Simulation summary

We ran DFT (r2SCAN) on the (021) surface of Fe2Ru2CuGa7 [C2] and found that its E_surf is 1.24 J m⁻².

When Cu2NiO3 [Pmmn] is calculated with r2SCAN+U, the shear modulus G is 65 GPa and the Young's modulus is 166 GPa.

We ran r2SCAN+rVV10 on ZrTaV2Se6 [#11] and found that its maximum local magnetic moment is 2.13 μ_B, its magnetization is 0.00 T, its absolute DOS spin polarization at EF is 0.00 % and its energy of the lowest non-ferromagnetic order relative to the ferromagnetic state is -66 meV per magnetic atom.

When FeGa3 [#194] is calculated with DFT (r2SCAN), the maximum local magnetic moment is 1.77 μ_B, the magnetization is 0.00 T, the absolute DOS spin polarization at EF is 0.00 % and the energy of the lowest non-ferromagnetic order relative to the ferromagnetic state is -115 meV per magnetic atom.

We ran r2SCAN+rVV10 on Zn4InP5 [#6] and found that its total magnetic moment per atom is 0.00 μB per atom.

When Mn6Fe17O32 [C2/m] is calculated with r2SCAN+U, the density is 4.86 g cm⁻³.

When Mg2Sc2Te5 [#8] is calculated with DFT (r2SCAN), the density is 4.83 g cm⁻³, the signed distance to the hull of all other phases (positive above) is 30 meV atom⁻¹ and the cohesive energy of the solid is 3.78 eV atom⁻¹.

When La4O5 [P2/m] is calculated with DFT (r2SCAN), the density is 6.12 g cm⁻³, the signed distance to the hull of all other phases (positive above) is 47 meV atom⁻¹ and the cohesive energy of the solid is 6.69 eV atom⁻¹.

When TaCrC [#129] is calculated with DFT (r2SCAN), the cell volume per atom is 12.0 Å3/atom.

When Al2CO [#61] (spin-unpolarized) is calculated with r2SCAN+rVV10, the E_f is -1.54 eV atom⁻¹.

When Be3CO [#148] is calculated with hybrid DFT (HSE06), the calculated electronic band gap is 3.08 eV.

When W2Ga2Al2Si(31-1) surface [#12] is calculated with DFT (r2SCAN), the work function Φ is 4.52 eV.

We ran r2SCANh on corundum-type Ga2O3 and found that its cell volume per atom is 9.5 Å3/atom. Experiment gives Ga2O3 (C2/m) a volume of 10.44 Å³/atom (273 K, diffraction).

We ran DFT (r2SCAN) on Mn5Ge3 [#193] and found that its cell volume per atom is 14.0 Å3/atom.

When CuSiO3 [#62] is calculated with r2SCAN+U, the bulk modulus B is 51 GPa.

We ran DFT (r2SCAN) on ScMo(BO3)2 [#148] and found that its maximum local magnetic moment is 1.77 μ_B, its magnetization is 0.00 T and its energy of the lowest non-ferromagnetic order relative to the ferromagnetic state is -9.6 meV per magnetic atom.

When MgTiTe [P4/nmm] is calculated with r2SCAN+rVV10, the density is 4.83 g cm⁻³, the signed distance to the hull of all other phases (positive above) is 54 meV atom⁻¹, the cohesive energy of the solid is 3.71 eV atom⁻¹ and the D(EF) is 0.36 per eV per atom.

We ran DFT (r2SCAN) on YScMnNiIr [#11] and found that its total magnetic moment per atom is 0.00 μB per atom.

When Fe9O14 [P-1] is calculated with r2SCAN+U, the total magnetic moment per atom is 0.17 μB per atom.

When YPdRuO5 [#15] is calculated with DFT (r2SCAN), the total magnetic moment per atom is 0.00 μB per atom.

When HgMnF5 [#15] is calculated with r2SCAN+U+rVV10, the cell volume per atom is 13.9 Å3/atom.

We ran DFT (r2SCAN) on Ba3Sr4La3Gd3NiTe12 [#1] (remark: the magnetic order is undecided) and found that its total magnetic moment per atom is 0.86 μB per atom.

We ran DFT (r2SCAN) on CoPdGe [Cmcm] and found that its maximum local magnetic moment is 1.64 μ_B, its magnetization is 0.00 T, its absolute DOS spin polarization at EF is 0.00 % and its energy of the lowest non-ferromagnetic order relative to the ferromagnetic state is -60 meV per magnetic atom.

When Cs5InTe4 [#121] is calculated with r2SCAN+rVV10, the E_f is -1.02 eV atom⁻¹.